Simulation summary

Within PBEsol+D3(BJ), Ga1 In1 N2 [P3m1] (P3m1 configuration, 50% heteroatomic pairs) is found to have a computed band-gap energy of 0.49 eV. When In0.5Ga0.5N (alloy, wurtzite, P63mc) is measured, the band gap is 1.75 eV (film, 295 K, optical absorption).

Within DFT (PBE), Ca1 O6 Ru2 Sr1 [Imm2] is found to have a magnetic moment of 0.29 Bohr magnetons per atom.

Within PET-MAD-S 1.6 (machine-learned potential), indium vanadate [Cmmm] is found to have an average volume per atom of 11.2 Å3/atom. In experiments on InVO4 (Cmcm), the volume is 13.53 Å³/atom (diffraction).

Within MACE-MPA-0 (machine-learned potential), Ca1 Cu4 Lu2 Zr1 [R-3m] (uniaxially strained by -0.75% along [0001]) is found to have a strain-induced change in total energy of 0.257 meV atom⁻¹ and a uniaxial tensile stress (negative in compression) of -0.550 GPa.